{"compound": "Ni8N", "space_group": "P42/mnm", "method": "DFT (r2SCAN)", "remark": "doubtful", "volume per atom [Å³/atom]": 10.2}
{"compound": "SnGe3S4", "space_group": "Pmmm", "method": "DFT (r2SCAN)", "volume per atom [Å³/atom]": 20.8}
{"compound": "PdIn5", "space_group": "P4/mmm, No. 123", "system": "uniaxial [110] strain of -1.5%", "method": "DFT (LDA)", "volume per atom [Å³/atom]": 23.9}
{"compound": "MoRu2", "space_group": "C2/m, No. 12", "method": "AM05", "volume per atom [Å³/atom]": 14.0}
{"compound": "Hg3Zn3SSe5", "space_group": "P3m1, No. 156", "method": "DFT-PBEsol", "volume per atom [Å³/atom]": 25.1}
{"compound": "Co6IrPt", "space_group": "P4/mmm, No. 123", "method": "DFT (r2SCAN)", "volume per atom [Å³/atom]": 12.1}
{"compound": "Co3FeSe4S4", "space_group": "C2/m, No. 12", "method": "rVV10", "volume per atom [Å³/atom]": 17.5}
{"compound": "PtPd3Co4", "space_group": "I4/mmm", "method": "rMS-RPBEl", "volume per atom [Å³/atom]": 13.2}
{"compound": "Nb3CrC3", "space_group": "R3m", "system": "+1.5% biaxial strain in the (0001) plane", "method": "PET-MAD-S 1.6 (machine-learned potential)", "volume per atom [Å³/atom]": 11.8}
{"compound": "Ba2MnSO6", "space_group": "P4/mmm, No. 123", "method": "r2SCAN+rVV10", "remark": "not the ground state", "volume per atom [Å³/atom]": 12.3}
{"compound": "Nb", "space_group": "Pm-3n, No. 223", "method": "DFT-PBEsol", "volume per atom [Å³/atom]": 17.9, "measured": "Nb (Im-3m): volume = 18.07 Å³/atom (diffraction)"}
{"compound": "Na2InH5", "space_group": "P4/mmm, No. 123", "method": "DFT (LDA)", "volume per atom [Å³/atom]": 13.7}
{"compound": "Na2CuSbS4", "space_group": "Amm2, No. 38", "system": "under biaxial strain of +1.5% in the (001) plane", "method": "DFT (r2SCAN)", "volume per atom [Å³/atom]": 25.3}
{"compound": "V2Fe", "space_group": "P-3m1, No. 164", "method": "DFT (r2SCAN)", "volume per atom [Å³/atom]": 11.9}
{"compound": "TlCuO2", "space_group": "P63/mmc, No. 194", "system": "under biaxial strain of +1.5% in the (0001) plane", "method": "SevenNet-l3i5 (machine-learned potential)", "volume per atom [Å³/atom]": 16.3}
{"compound": "Cu2HgSiO4", "space_group": "Pmn21, No. 31", "method": "DFT (r2SCAN)", "volume per atom [Å³/atom]": 12.0}
{"compound": "Ca4Al4P4CN3", "space_group": "I4mm", "method": "DFT-PBEsol", "volume per atom [Å³/atom]": 15.9}
{"compound": "La4Au3Ge", "space_group": "Pmm2, No. 25", "method": "mBEEF", "volume per atom [Å³/atom]": 27.2}
{"compound": "CoNiCu3", "space_group": "Imm2, No. 44", "system": "at a pressure of 20 GPa", "method": "SevenNet-0 (machine-learned potential)", "volume per atom [Å³/atom]": 10.4}
{"compound": "HfV3Pb2C2", "space_group": "P3m1, No. 156", "method": "PET-OMAD-S (machine-learned potential)", "volume per atom [Å³/atom]": 14.7}
{"compound": "Ni3S", "space_group": "C2/m, No. 12", "system": "at a pressure of 10 GPa", "method": "DFT-PBEsol", "volume per atom [Å³/atom]": 10.9}
{"compound": "CdV2O6", "space_group": "P-31m, No. 162", "method": "DFT-PBEsol", "volume per atom [Å³/atom]": 11.1, "measured": "CdV2O6 (C2/m): volume = 12.01 Å³/atom (diffraction)"}
{"compound": "β-MgMoO4", "method": "DFT-PBEsol", "volume per atom [Å³/atom]": 13.4, "measured": "volume = 13.23 Å³/atom (293 K, diffraction)"}
{"compound": "RbMgBiCl6", "space_group": "P312, No. 149", "system": "at a pressure of 3 GPa", "method": "hybrid DFT (HSE06)", "volume per atom [Å³/atom]": 28.1}
{"compound": "alpha-O", "system": "under biaxial strain of -1.5% in the (100) plane", "method": "DFT (LDA)", "volume per atom [Å³/atom]": 14.9}
{"compound": "BaYSb", "space_group": "I4/mmm, No. 139", "method": "DFT-PBEsol", "volume per atom [Å³/atom]": 34.4}
{"compound": "CuInSbTe4", "space_group": "Imma, No. 74", "method": "DFT-PBEsol", "volume per atom [Å³/atom]": 29.8}
{"compound": "alpha-Pt2Si", "system": "under biaxial strain of +3.6% in the (100) plane", "method": "WC", "volume per atom [Å³/atom]": 15.8, "measured": "unstrained Pt2Si (I4/mmm): volume = 15.49 Å³/atom (diffraction)"}
{"compound": "Na3Mn2SbO6", "space_group": "C2/m, No. 12", "method": "SevenNet-0 (machine-learned potential)", "volume per atom [Å³/atom]": 12.2, "measured": "volume = 11.72 Å³/atom (298 K, diffraction)"}
{"compound": "Rb2AlF6", "space_group": "P-3m1, No. 164", "system": "at a pressure of 15 GPa", "method": "PET-MAD-S 1.6 (machine-learned potential)", "volume per atom [Å³/atom]": 12.0}
{"compound": "TaW4Cr4", "space_group": "I4/mmm, No. 139", "system": "under biaxial strain of -2% in the (001) plane", "method": "MACE-MPA-0 (machine-learned potential)", "volume per atom [Å³/atom]": 14.1}
{"compound": "MgTa2O6", "space_group": "P42/mnm", "system": "-3% uniaxial strain along [110]", "method": "r2SCAN+SOC", "volume per atom [Å³/atom]": 11.1, "measured": "unstrained MgTa2O6 (P42/mnm): volume = 11.38 Å³/atom (diffraction)"}